DFT results

crystal & symmetry & case & theory & remark & result & measured \\
\hline
cubic calcium mercury fluoride (CaHg$_3$F$_8$) & Pm$\bar{3}$m & - & HSE06+BSE & - & binding energy of the lowest direct exciton 0.793 eV; refractive index at 589 nm with excitons 1.787 & - \\
rhombohedral bismuth gallium fluoride (BiGaF$_6$) & R$\bar{3}$ & - & HSE06+BSE & - & binding energy of the lowest direct exciton 1.177 eV; energy of the lowest bright exciton 5.478 eV; refractive index at 589 nm with excitons 1.761 & - \\
triclinic C1 Ge3 O8 & P1 & on the lattice of Si3CO8 & HSE06+BSE & - & binding energy of the lowest direct exciton 1.369 eV; energy of the lowest bright exciton 4.727 eV; refractive index at 589 nm with excitons 1.743 & - \\
rhombohedral lithium lanthanum niobium oxide (LiLa$_2$NbO$_6$) & R3 & - & HSE06+BSE & doubtful & binding energy of the lowest direct exciton 0.843 eV; energy of the lowest bright exciton 4.387 eV; refractive index at 589 nm with excitons 2.281 & - \\
orthorhombic tin oxide (SnO$_2$) & Ama2 & - & HSE06+BSE & - & binding energy of the lowest direct exciton 1.080 eV; energy of the lowest bright exciton 2.938 eV; refractive index at 589 nm with excitons 1.926 & SnO2 (P42/mnm): exciton binding = 0.03 eV (from the exciton spectra); SnO2 (tetragonal, P42/mnm): refractive index = 1.997 (293 K) \\
alpha-cristobalite SiO$_2$ & - & +3% uniaxial strain along [001], other dimensions held & HSE06+BSE & - & binding energy of the lowest direct exciton 1.287 eV; refractive index at 589 nm with excitons 1.516 & unstrained SiO2 (cristobalite, P41212): refractive index = 1.49 (at 589 nm, average index); unstrained SiO2 (α-quartz, P3121): exciton binding energy = 0.6 eV (single crystal, approximate, absorption edge minus first exciton peak) \\
cubic magnesium sulfide (MgS$_2$) & Pa$\bar{3}$ & - & G0W0+BSE & - & binding energy of the lowest direct exciton 0.631 eV; energy of the lowest bright exciton 3.959 eV; refractive index at 589 nm with excitons 2.322 & - \\
orthorhombic scandium vanadium oxide (ScVO$_4$) & Cmcm & on the lattice of AlVO4 & HSE06+BSE & - & binding energy of the lowest direct exciton 0.716 eV; energy of the lowest bright exciton 3.754 eV; refractive index at 589 nm with excitons 2.293 & - \\
YInF6 & Fm-3m & - & HSE06+BSE & - & binding energy of the lowest direct exciton 2.400 eV; energy of the lowest bright exciton 6.298 eV; refractive index at 589 nm with excitons 1.483 & - \\
H5NCl2 & Imm2 & - & HSE06+BSE & - & binding energy of the lowest direct exciton 1.191 eV; energy of the lowest bright exciton 5.680 eV; refractive index at 589 nm with excitons 1.685 & - \\
Ba2TeCl2 & P-3m1 & - & HSE06+BSE & - & binding energy of the lowest direct exciton 0.622 eV; energy of the lowest bright exciton 3.396 eV; refractive index at 589 nm with excitons 2.246 & - \\
rhombohedral O3 Si1 Sr1 & R3m & on the lattice of SrCO3 & HSE06+BSE & - & binding energy of the lowest direct exciton 0.632 eV; refractive index at 589 nm with excitons 1.866 & unstrained O3 Si1 Sr1 (monoclinic): refractive index = 1.599 (at 589 nm, smaller of two listed indices) \\
orthorhombic hafnium zirconium oxide (HfZrO$_4$) & Cmmm & at 12 GPa & HSE06+BSE & - & binding energy of the lowest direct exciton 0.418 eV; refractive index at 589 nm with excitons 2.208 & - \\
rhombohedral Ag1 Br1 O2 Sr2 & R$\bar{3}$m & - & G0W0+BSE & - & binding energy of the lowest direct exciton 1.185 eV; refractive index at 589 nm with excitons 2.033 & - \\
sodalite-type MgO & - & - & G0W0+BSE & - & binding energy of the lowest direct exciton 0.803 eV; energy of the lowest bright exciton 5.117 eV; refractive index at 589 nm with excitons 1.610 & MgO (Fm-3m): refractive index = 1.71 (at 2000 nm); MgO (rocksalt, Fm-3m): exciton binding energy = 145 meV \\
rhombohedral Al2 B2 O7 Sr1 & R32 & - & HSE06+BSE & - & binding energy of the lowest direct exciton 1.197 eV; energy of the lowest bright exciton 5.232 eV; refractive index at 589 nm with excitons 1.632 & - \\
monoclinic F1 Se1 Zn1 & C2 & +2.4% biaxial strain in the (001) plane & HSE06+BSE & - & binding energy of the lowest direct exciton 1.034 eV; energy of the lowest bright exciton 1.852 eV & - \\
rhombohedral Al1 B3 Ga1 N5 & R3m & - & HSE06+BSE & - & binding energy of the lowest direct exciton 0.491 eV; energy of the lowest bright exciton 4.140 eV; refractive index at 589 nm with excitons 2.185 & - \\
Al2WO6 & P-31m & - & HSE06+BSE & - & binding energy of the lowest direct exciton 1.000 eV; energy of the lowest bright exciton 3.481 eV; refractive index at 589 nm with excitons 2.330 & - \\
monoclinic lutetium titanium oxide (Lu$_2$TiO$_5$) & C2/c & - & HSE06+BSE & doubtful & binding energy of the lowest direct exciton 0.709 eV; energy of the lowest bright exciton 4.196 eV; refractive index at 589 nm with excitons 2.245 & - \\
rhombohedral As1 F6 Tl1 & R$\bar{3}$ & - & G0W0+BSE & - & binding energy of the lowest direct exciton 2.465 eV; energy of the lowest bright exciton 7.127 eV; refractive index at 589 nm with excitons 1.585 & - \\
monoclinic ZrO$_2$ & P2$_1$/c & -3.6% uniaxial strain along [010], other dimensions held & G0W0+BSE & - & binding energy of the lowest direct exciton 0.531 eV; energy of the lowest bright exciton 5.677 eV; refractive index at 589 nm with excitons 2.251 & unstrained ZrO2 (baddeleyite, P21/c): refractive index = 2.16 (at 589 nm, average over directions) \\
rhombohedral F6 I1 Na1 & R$\bar{3}$ & - & HSE06+BSE & - & binding energy of the lowest direct exciton 1.929 eV; energy of the lowest bright exciton 2.916 eV; refractive index at 589 nm with excitons 1.845 & - \\
tetragonal calcium chromium molybdenum oxide (Ca$_2$CrMoO$_8$) & I$\bar{4}$m2 & - & HSE06+BSE & - & binding energy of the lowest direct exciton 2.763 eV & - \\
tetragonal cesium zinc thallium fluoride (CsZnTlF$_4$) & I4mm & +2% uniaxial strain along [001] & HSE06+BSE & - & binding energy of the lowest direct exciton 0.977 eV; energy of the lowest bright exciton 4.783 eV; refractive index at 589 nm with excitons 1.822 & - \\
cubic Cs$_2$NaAlF$_6$ & - & -1% biaxial strain in the (001) plane & HSE06+BSE & - & binding energy of the lowest direct exciton 1.346 eV; refractive index at 589 nm with excitons 1.556 & - \\
hexagonal rubidium hydride (RbH) & P6$_3$/mmc & on the lattice of CsH & HSE06+BSE & - & binding energy of the lowest direct exciton 1.078 eV; energy of the lowest bright exciton 2.798 eV; refractive index at 589 nm with excitons 2.150 & - \\
orthorhombic BaTiO$_3$ & - & - & HSE06+BSE & - & binding energy of the lowest direct exciton 0.427 eV; energy of the lowest bright exciton 3.763 eV; refractive index at 589 nm with excitons 2.417 & refractive index = 2.395 (orthorhombic, at 589 nm, least principal value) \\
tetragonal cesium aluminum hydride (Cs$_2$AlH$_5$) & P4/mmm & - & HSE06+BSE & - & binding energy of the lowest direct exciton 0.912 eV; refractive index at 589 nm with excitons 2.016 & - \\
trigonal Al1 O3 Si1 & P$\bar{3}$1m & - & HSE06+BSE & - & binding energy of the lowest direct exciton 1.004 eV; energy of the lowest bright exciton 4.582 eV; refractive index at 589 nm with excitons 1.877 & - \\
Ba2CaC3N6 & C2/m & - & HSE06+BSE & - & binding energy of the lowest direct exciton 0.712 eV; refractive index at 589 nm with excitons 1.949 & - \\
monoclinic Ba2 Cl2 Hg1 O2 & C2/m & - & G0W0+BSE & - & binding energy of the lowest direct exciton 1.617 eV; energy of the lowest bright exciton 4.862 eV; refractive index at 589 nm with excitons 1.968 & - \\